Calculated properties

[PBE] HfSi₂Ta (#166) (remark: doubtful: it includes the strain energy of another functional's geometry): formation energy = -0.37 eV/atom
[HSE06@PBE] orthorhombic tridymite (SiO2) (C2221), (110) surface, 13.2 Å film: ionization potential = 7.85 eV [measured: SiO2 (amorphous): ionisation energy = 9.4 eV]
[SevenNet-l3i5 (machine-learned potential)] MgZn2In2O6 (R3m): elastic constant C44 = 43.73 GPa, Poisson's ratio (Hill average) = 0.345
[SCAN] cristobalite-type germanium oxide(001) surface (#92), 7.2 Å film: calculated band gap = 2.73 eV [measured: bulk GeO2 (rutile, P42/mnm): band gap = 4.68 eV]
[vdW-DF-cx] BPC2 (P2221), (110) surface, 8.6 Å film: ionization potential = 5.11 eV
[PET-OMat-S (machine-learned potential)] Al₄As₆GaIn (#21): bulk modulus = 62 GPa
[MACE-MPA-0+D3(BJ) (machine-learned potential)] ScInO3 (R-3) (remark: without LO-TO splitting): highest zone-center phonon = 610 cm-1
[r2SCAN] Pb₂SSe (#25): volume = 28.3 Å³/atom
[r2SCAN] NaCuSe (P4/nmm), (100) surface, 4.0 Å film: calculated smallest direct gap = 0.366 eV
[PBEsol] Al₃GaN₄ (#221), neutral vacant aluminum site (Va_Al), 32-atom cell (remark: doubtful: the moment doesn't fit the electron count, so bands are partly filled on this k-mesh): calculated widest gap near the Fermi level = 1.768 eV, calculated gap between filled and empty levels = 0.000 eV [measured: Al0.75Ga0.25N (alloy, wurtzite, P63mc): band gap = 5.25 eV (film, 300 K, deep-UV photoluminescence)]
[PBE] As₄Mo₅ (#87): lattice constant a = 9.679 Å, lattice constant c = 3.293 Å, density = 8.390 g/cm³, mean distance to the nearest neighbour = 2.542 Å, shortest distance between two atoms = 2.509 Å [measured: a = 9.595, c = 3.284 Å (powder, X-ray diffraction)]
[LDA] GaIn₃Se₄ (#6), two-dimensional structure, 1 layer (remark: doubtful): electron affinity = 4.79 eV
[r2SCAN] GeSb₂Se₂Te₂ (#160), two-dimensional structure, 2 layers (remark: doubtful): ionization potential = 4.68 eV
[PBEsol] TiSiC2 (P63mc), (10-10) surface, 14.0 Å film: calculated smallest direct gap = 0.524 eV
[LDA] IrMn₂Pt(001) surface (#12), 4.3 Å film (remark: not the ground state): density of states within about 0.2 eV of the Fermi level = 1.517 states/eV per atom, spin polarisation near the Fermi level = 21.29 %, largest spin moment on one atom = 3.150 μB
[WC] Cu₃NaSe₄Ti (#215), substitutional cadmium on the sodium site (Cd_Na), 1 in 4: calculated widest gap near the Fermi level = 0.675 eV, calculated gap between filled and empty levels = 0.000 eV
[PBE] CsCl-type CuPd(110) surface, 12.8 Å film: work function = 5.04 eV
[CHGNet 0.3.0 (machine-learned potential)] L12 Ag3Mg (Pm-3m), (111) surface, 7.2 Å film: surface energy = 0.37 J/m2
[HSE03] trirutile-type Bi₂MgO₆: calculated band gap = 0.82 eV [measured: optical gap = 1.61 eV (diffuse reflectance)]
[AM05] Ag₂BiO₃ (#7): calculated widest gap near the Fermi level = 1.054 eV, calculated gap between filled and empty levels = 0.561 eV [measured: Ag2BiO3 (Pnn2): optical gap = 1.25 eV (roughly, at an unstated temperature, by spectroscopic ellipsometry, on a polycrystal)]
[HSEsol] hexagonal tungstic oxide(112̄0) surface (#191), 12.3 Å film: electron affinity = 6.48 eV [measured: WO3 (P21/c): electron affinity = 6.4 eV]
[r2SCAN] WSTe (P-3m1), sheet, 3 layers (remark: doubtful): ionization potential = 5.15 eV
[PBE] MnPTe3, Be substituting for P in a sheet, 1 in 6: lattice constant a = 6.787 Å, height between the outermost atoms = 3.590 Å, mean distance from the doped site to its 4 nearest neighbours = 2.314 Å, change in area per atom = -0.896 %
[PBEsol] Pb4S3Se (R-3m), (10-10) surface, 3.6 Å film: mean distance to the nearest neighbour = 2.659 Å, distance between the film's outermost nuclei = 3.355 Å, shortest distance between two atoms = 2.528 Å